{"formula": "fluorine (F)", "sg": "R-3m", "case": "at a pressure of 8 GPa", "xc": "HSE06+D3", "remark": "doubtful: two programs disagree under rVV10", "cell volume per atom [Å3/atom]": 10.8}
{"formula": "orthorhombic iron disilicide", "xc": "r²SCAN", "cell volume per atom [Å3/atom]": 12.2, "measured": "volume 12.54 Å³/atom (diffraction)"}
{"formula": "Pt1 S3 Se3 Zr2", "sg": "R3", "xc": "vdW-DF-cx", "cell volume per atom [Å3/atom]": 22.5}
{"formula": "Al1 In1 Te3", "sg": "Pm-3m", "xc": "SevenNet-0 (machine-learned potential)", "cell volume per atom [Å3/atom]": 34.2}
{"formula": "Bi1 P1 Te1", "sg": "Pnma", "xc": "PET-MAD-S 1.6 (machine-learned potential)", "cell volume per atom [Å3/atom]": 29.6}
{"formula": "Ge2 Pb3 Sn2", "sg": "R3m", "xc": "PET-OMAD-S (machine-learned potential)", "cell volume per atom [Å3/atom]": 33.8}
{"formula": "zinc selenide (ZnSe)", "sg": "I4/mmm", "xc": "rev-vdW-DF2", "cell volume per atom [Å3/atom]": 22.4, "measured": "ZnSe (F-43m): volume 22.55 Å³/atom (diffraction)"}
{"formula": "15R-zinc sulphide", "case": "ε_[0001] = +0.75%, uniaxial", "xc": "HSE06", "cell volume per atom [Å3/atom]": 20.1, "measured": "unstrained ZnS (15-layer polytype, R3m): volume 19.85 Å³/atom (diffraction)"}
{"formula": "Zr5Zn4Al", "sg": "P4/mmm", "xc": "r2SCAN+SOC", "cell volume per atom [Å3/atom]": 18.5}
{"formula": "ordered Sc0.75In0.25N", "sg": "C2/c", "case": "-1.5% biaxial strain parallel to (001)", "xc": "r²SCAN", "cell volume per atom [Å3/atom]": 11.5}
{"formula": "Cr1 Mo1 Pt6", "sg": "P4/mmm", "case": "+1% biaxial strain parallel to (100)", "xc": "MACE-MPA-0 (machine-learned potential)", "cell volume per atom [Å3/atom]": 15.5}
{"formula": "C14H4Te12", "sg": "P-1", "xc": "r2SCAN+D3(BJ)", "cell volume per atom [Å3/atom]": 20.9}
{"formula": "Ge1 Mg4 Se4 Te1", "sg": "I4/m", "xc": "N12", "cell volume per atom [Å3/atom]": 21.4}
{"formula": "LaOsSbO6", "sg": "P312", "xc": "PBEsol", "cell volume per atom [Å3/atom]": 14.0}
{"formula": "Ag5 Al1 Ni1 Ru1", "sg": "Pmm2", "xc": "r²SCAN", "cell volume per atom [Å3/atom]": 15.7}
{"formula": "Mn1 Zn1", "sg": "P4/mmm", "xc": "r2SCAN-L", "cell volume per atom [Å3/atom]": 13.7, "measured": "Mn1 Zn1 (Pm-3m): volume 14.47 Å³/atom (diffraction)"}